Computed values

We ran PBEsol on Ga₃PAs₂ (space group P3m1, No. 156) (on the lattice of In3PAs2) (remark: doubtful: the k-mesh, or the interpolation on it, may be too coarse) and found that its shear modulus (VRH average) is 29.94 GPa, its E_Hill is 60.43 GPa, its C11 is 61.63 GPa, its C12 is 2.40 GPa, its Poisson's ratio (Voigt–Reuss–Hill average) is 0.009 and its aggregate compressional wave velocity VP is 3.908 km s⁻¹.

When ordered Cd₀.₂₅Zn₀.₇₅F₂ (space group C2/m, No. 12) is calculated with PBEsol, the shear modulus (VRH average) is 30.76 GPa, the E_Hill is 83.55 GPa, the Poisson's ratio (Voigt–Reuss–Hill average) is 0.358, the aggregate compressional wave velocity VP is 5.222 km s⁻¹ and the polycrystalline transverse sound velocity is 2.455 km s⁻¹.

We ran PET-OMat-S (machine-learned potential) on La₃Al (space group Pm3̄m, No. 221) (on the lattice of La3Sn) and found that its shear modulus (VRH average) is 15.94 GPa, its E_Hill is 40.83 GPa, its C11 is 44.23 GPa, its C12 is 24.51 GPa, its C44 is 21.99 GPa and its Poisson's ratio (Voigt–Reuss–Hill average) is 0.281.

When Cr₃WSb₄ (space group P2/m, No. 10) is calculated with MACE-MPA-0 (machine-learned potential) (remark: doubtful: it relaxed to a cell whose proportions differ from the given one's by over 8%), the shear modulus (VRH average) is 37.04 GPa and the E_Hill is 95.52 GPa.

We ran SevenNet-l3i5 (machine-learned potential) on InAlO₃ (space group R3̄c, No. 167) and found that its shear modulus (VRH average) is 61.56 GPa, its E_Hill is 164.9 GPa, its C11 is 290.8 GPa, its C12 is 223.3 GPa, its C13 is 69.59 GPa and its C33 is 270.8 GPa.

We ran MACE-MPA-0 (machine-learned potential) on ε-FeSi-type NiSi and found that its shear modulus (VRH average) is 65.33 GPa, its E_Hill is 175.7 GPa, its C11 is 271.3 GPa, its C12 is 146.8 GPa, its C44 is 67.46 GPa and its Poisson's ratio (Voigt–Reuss–Hill average) is 0.344. Experiment gives NiSi (Pnma) a Young's modulus of 132 GPa (average in polycrystalline thin film).

When Ba3LaTaAl3O12 (space group Amm2) is calculated with MACE-MPA-0 (machine-learned potential), the shear modulus (VRH average) is 81.93 GPa, the E_Hill is 207.3 GPa, the Poisson's ratio (Voigt–Reuss–Hill average) is 0.265, the aggregate compressional wave velocity VP is 6.215 km s⁻¹, the polycrystalline transverse sound velocity is 3.514 km s⁻¹ and the θD^el is 500.4 K.

We ran SevenNet-l3i5 (machine-learned potential) on LiNi₂Tl (space group P6₃/mmc, No. 194) and found that its shear modulus (VRH average) is 27.90 GPa, its E_Hill is 74.72 GPa, its C11 is 101.4 GPa, its C12 is 56.47 GPa, its C13 is 55.76 GPa and its C33 is 177.1 GPa.

We ran PET-OMat-S+D3(BJ) (machine-learned potential) on GaP (space group R3̄m, No. 166) and found that its shear modulus (VRH average) is 48.14 GPa, its E_Hill is 118.8 GPa, its C11 is 142.6 GPa, its C12 is 41.95 GPa, its C13 is 30.61 GPa and its C33 is 178.9 GPa. When GaP (F-43m) is measured, the shear modulus is 55.3 GPa (isotropic average of measured elastic constants) and the Young's modulus is 140 GPa.

When NiRh₂ (space group Immm, No. 71) is calculated with MACE-MPA-0 (machine-learned potential), the shear modulus (VRH average) is 108.4 GPa, the E_Hill is 283.5 GPa, the Poisson's ratio (Voigt–Reuss–Hill average) is 0.307, the aggregate compressional wave velocity VP is 5.942 km s⁻¹, the polycrystalline transverse sound velocity is 3.134 km s⁻¹ and the θD^el is 440.7 K.

When cubic Ag2O (space group Pn-3m) is calculated with PBE, the shear modulus (VRH average) is 1.50 GPa, the E_Hill is 4.46 GPa, the C11 is 73.22 GPa, the C12 is 68.83 GPa and the C44 is 1.15 GPa.

We ran CHGNet 0.3.0 (machine-learned potential) on Ba₂FeNbO₆ (space group P4/mmm, No. 123) and found that its shear modulus (VRH average) is 62.33 GPa, its E_Hill is 161.2 GPa, its C11 is 247.8 GPa, its C12 is 90.41 GPa, its C13 is 83.00 GPa and its C33 is 176.1 GPa.

When K₂PdC₂ (space group P3̄m1, No. 164) is calculated with PET-OMat-S+D3(BJ) (machine-learned potential), the shear modulus (VRH average) is 15.36 GPa, the E_Hill is 40.50 GPa, the C11 is 38.86 GPa, the C12 is 18.32 GPa, the C13 is 13.36 GPa and the C33 is 251.5 GPa.

We ran PBEsol on Li₂MgSn (space group P6₃/mmc, No. 194) (on the lattice of Li2MgPb) and found that its shear modulus (VRH average) is 21.94 GPa, its E_Hill is 52.10 GPa, its C11 is 77.52 GPa, its C12 is 26.61 GPa, its C13 is -1.09 GPa and its C33 is 56.83 GPa.

When C₇Si₅ (space group Cm, No. 8) is calculated with SevenNet-0 (machine-learned potential), the shear modulus (VRH average) is 98.62 GPa, the E_Hill is 249.1 GPa, the Poisson's ratio (Voigt–Reuss–Hill average) is 0.263, the aggregate compressional wave velocity VP is 9.766 km s⁻¹, the polycrystalline transverse sound velocity is 5.541 km s⁻¹ and the θD^el is 860.9 K.

When Al4TeSeS2 (space group P3m1) is calculated with MACE-MPA-0+D3(BJ) (machine-learned potential), the shear modulus (VRH average) is 14.76 GPa, the E_Hill is 37.87 GPa, the C11 is 59.92 GPa, the C12 is 21.69 GPa, the C13 is 17.62 GPa and the C33 is 36.42 GPa.